Computed values

Crystal; Space group; System; Functional; Result; lab value
Ba2Ca2Bi2O (barium calcium bismuth oxide); I4/mmm; -; r²SCAN+rVV10; "shear modulus 28 GPa; Young's modulus 68 GPa"; -
GeAs2Te4; R-3m; -; Slack's formula on r²SCAN+rVV10's elastic constants; lattice thermal conductivity at 300 K by Slack's formula 5.6 W/(m K); -
iron(III) oxide-hydroxide (FeO(OH)); P21/c; -; r²SCAN+U; bulk modulus 171 GPa; FeO(OH) (goethite, Pnma): bulk modulus 120 GPa (298 K, second-order Birch-Murnaghan fit, K' fixed at 4, diamond anvil cell XRD)
MnFe2B2 (manganese iron boride); P4/mbm; -; GGA-PBE; "density 7.08 g/cm³; energy above competing phases 101 meV/atom; cohesive energy 5.53 eV/atom; states at Fermi level 0.66 per eV per atom"; -
europium oxysulfate (Eu2O2(SO4)); I-42m; -; r²SCAN; "largest atomic moment 5.98 μB; magnetisation 1.16 T; lead of parallel spins over the best other order 1 meV per magnetic atom"; -
Sr2SbI; I41/amd; -; r²SCAN+rVV10; volume 38.6 Å³ per atom; -
CaLuAu2Si2 (calcium lutetium gold silicide); P-6m2; no spin; r²SCAN; volume 20.0 Å³ per atom; -
SrBe3O4 (strontium beryllium oxide); P-62c; -; r²SCAN+rVV10; net magnetic moment 0.00 μB per atom; -
FrFeF3 (francium iron fluoride); C2; -; r²SCAN+U; volume 17.9 Å³ per atom; -
Ag3CoF6 (silver cobalt fluoride); C2/m; -; r²SCAN+U; density 6.14 g/cm³; -
IrZnAl intermetallic; Fdd2; -; r²SCAN; volume 13.7 Å³ per atom; -
CdTe2; Pa-3; -; r²SCAN+rVV10; volume 30.8 Å³ per atom; -
ZnFeOCl3; Pmm2; transition: Néel; r²SCAN+U+rVV10 fit to orders, mean field; mean-field Néel temperature by the fit to orders 446 K; -
MgMnO2; R-3m; double counting: following, kelvin: 600; PBEsol+DMFT at 600 K, paramagnetic; "gap of the paramagnet by DMFT 4.0 eV; paramagnet's largest lasting local moment along one axis by DMFT 4.8 μB; largest instantaneous local moment along one axis by DMFT 4.86 μB"; -
nickel(II) chromite (NiCr2O4); I41/amd; -; r²SCAN+U; volume 10.3 Å³ per atom; volume 10.22 Å³/atom (200 K, diffraction)
Co5Ni3B7; Imm2; -; r²SCAN; volume 8.0 Å³ per atom; -
K3NaO2 (potassium sodium oxide); P-4m2; -; DD-r²SCANH; calculated band gap 4.63 eV; -
PbF3; R-3; -; r²SCAN; bulk modulus 9 GPa; -
EuYO3 (europium yttrium oxide); P3m1; -; GGA-PBEsol; energy to lift an f electron into the empty bands, in the Hubbard-I limit 7.9 eV; -
UGeTe; I4/mmm; -; r²SCAN+rVV10; net magnetic moment 0.00 μB per atom; -
Rb3Tl7S5 (rubidium thallium sulfide); P1; -; GGA-PBEsol; formation energy -0.53 eV per atom; -
MnOsIr3 intermetallic; Cm; -; r²SCAN; "density 19.55 g/cm³; energy above competing phases 78 meV/atom; cohesive energy 6.67 eV/atom; states at Fermi level 0.78 per eV per atom"; -
Cs2TlYI6 (cesium thallium yttrium iodide); Fm-3m; -; an optimally tuned hybrid with spin-orbit coupling; calculated band gap 4.71 eV; -
Hg2ZnTe2Cl2; I212121; -; r²SCAN+rVV10; "density 6.44 g/cm³; energy above competing phases 31 meV/atom; cohesive energy 2.21 eV/atom"; -